First-principles data

formula & space group & case & theory & result & experimental value \\
\hline
TmMn6GaGe5 & Cmm2, no. 35 & - & r2SCAN meta-GGA & heat of formation -0.28 eV atom⁻¹ & - \\
FeMo3S4 & P-1, no. 2 & - & r2SCAN meta-GGA & crystal density 5.76 g/cm3; E_compound − E_competing phases 23 meV per atom; cohesive energy Ec 4.88 eV atom⁻¹ & - \\
TlAl3Te5 & Cm & - & HSEsol & computed energy gap 1.46 eV & - \\
Cr2SbO6 & P-31c, no. 163 & - & r2SCAN meta-GGA & crystal density 5.82 g/cm3; E_compound − E_competing phases 125 meV per atom; cohesive energy Ec 4.86 eV atom⁻¹; N(EF) 0.37 per eV per atom & - \\
Y13Ni6 & Im-3, no. 204 & - & r2SCAN meta-GGA & crystal density 5.16 g/cm3; E_compound − E_competing phases 64 meV per atom; cohesive energy Ec 4.47 eV atom⁻¹; N(EF) 1.09 per eV per atom & - \\
Na12Cu3Se8 & I-4m2 & - & r2SCAN+rVV10 & heat of formation -0.90 eV atom⁻¹ & - \\
ScIr2B & Fd-3m, no. 227 & without spin polarization & r2SCAN meta-GGA & heat of formation -0.12 eV atom⁻¹ & - \\
AgCuIn2Se4 & I-4, no. 82 & - & HSE06 hybrid DFT & computed lowest direct bandgap 0.82 eV & AgCuIn2Se4 (alloy, I-42d): band gap 1.09 eV (film, 300 K, optical transmission) \\
Cs2Li5Zn2Cl11 & R3, no. 146 & compare: mixture & RPBE & V_RPBE 34.27 Å³ per atom; ΔEf (RPBE) -1.658 eV atom⁻¹ & - \\
Na3Cr3Ti2O10 & Cm, no. 8 & - & r2SCAN meta-GGA & G 45 GPa; Young's modulus 117 GPa & - \\
potassium germanium chloride & P212121, no. 19 & - & r2SCAN+rVV10 & wavenumber of the strongest IR band 231 cm^-1; IR intensity of the strongest mode 210 km/mol per formula unit; total IR intensity per unit volume 5.87 km/mol per Å³; relative contribution of the strongest band to the total infrared intensity 26 %; frequency of the highest optical mode at q = 0 neglecting LO–TO splitting 328 cm^-1 & - \\
MgFe3As2 & P4mm, no. 99 & - & r2SCAN meta-GGA & maximum local magnetic moment 3.10 Bohr magnetons; volume magnetization μ0M 0.00 T; magnitude of the spin polarization at the Fermi level 0.0 %; magnetic energy difference ΔE = E_other − EFM (lowest-energy other order) -11 meV per magnetic atom & - \\
PtI2 & R-3 & - & r2SCAN+D4 & heat of formation -0.14 eV atom⁻¹ & PtI2 (phase not stated): formation enthalpy -17 kJ/mol (298.15 K) \\
CsLuO2 & P4/nmm, no. 129 & - & DFT (PBE) & magnetization M 0.00 μ_B/atom & - \\
ordered Cs0.5K0.5H & P63/mmc, no. 194 & - & r2SCAN+rVV10 & heat of formation -0.29 eV atom⁻¹ & - \\
Rb3Au3P2 & R-3m, no. 166 & - & r2SCAN+rVV10 & crystal density 6.68 g/cm3; E_compound − E_competing phases -51 meV per atom; cohesive energy Ec 3.18 eV atom⁻¹ & - \\
CrB-type YSi & Cmcm & - & DFT (PBE) & heat of formation -0.86 eV atom⁻¹ & formation enthalpy -135 kJ/mol (298 K) \\
GdAuSn & Pnma, no. 62 & - & r2SCAN meta-GGA & G 41 GPa; Young's modulus 107 GPa & - \\
VIrPt2 & Cmcm & - & r2SCAN meta-GGA & maximum local magnetic moment 0.85 Bohr magnetons; volume magnetization μ0M 0.10 T; magnitude of the spin polarization at the Fermi level 34 %; magnetic energy difference ΔE = E_other − EFM (lowest-energy other order) 12 meV per magnetic atom & - \\
Tl2Se & P-3m1 & - & HSE06 hybrid DFT & computed lowest direct bandgap 0.50 eV & - \\
MgCuAlAs2 & P3m1, no. 156 & - & DFT (PBE) & magnetization M 0.00 μ_B/atom & - \\
cadmium silicon arsenide & Pna21, no. 33 & start: HSE06 & G0W0 from HSE06 & minimum direct G0W0 band gap (HSE06 starting point) 1.88 eV; smallest vertical gap relative to the band gap Eg, both from HSE06-based G₀W₀ 0.00 eV & CdSiAs2 (chalcopyrite, I-42d): band gap 1.52 eV (300 K, direct, undoped) \\
spinel magnesium scandium sulfide & - & without spin polarization & DFT (PBE) & G 26 GPa; Young's modulus 70 GPa & - \\
P2NH3S2 & P1, no. 1 & - & HSE06 hybrid DFT & computed lowest direct bandgap 3.56 eV & - \\
magnesium hexafluorozirconate & Fm-3m, no. 225 & - & PBE0 & magnetization M 0.00 μ_B/atom & - \\
calcium carbide & Cmc21, no. 36 & - & r2SCAN meta-GGA & heat of formation -0.12 eV atom⁻¹ & CaC2 (C11, I4/mmm): formation enthalpy -59.8 kJ/mol (298 K) \\
Ba2CrF6 & Pmmm & - & r2SCAN+U & maximum local magnetic moment 2.90 Bohr magnetons; volume magnetization μ0M 0.00 T; magnetic energy difference ΔE = E_other − EFM (lowest-energy other order) -26.9 meV per magnetic atom & - \\
Na2Cd2O3 & I41md, no. 109 & - & r2SCAN meta-GGA & magnetization M 0.00 μ_B/atom & - \\
CsFe2Cl7 & P21, no. 4 & - & DFT (PBE) & magnetization M 0.00 μ_B/atom & - \\
WSb2O6 & P21/c & - & r2SCANh & heat of formation -1.79 eV atom⁻¹ & - \\
RbKFe2O4 & I-4 & - & r2SCAN meta-GGA & cell volume per atom 16.2 Å³ per atom & - \\
HgTe & I-43d & - & HSE06 hybrid DFT & computed energy gap 0.00 eV & HgTe (F-43m): band gap 0 eV (a semimetal, at an unstated temperature) \\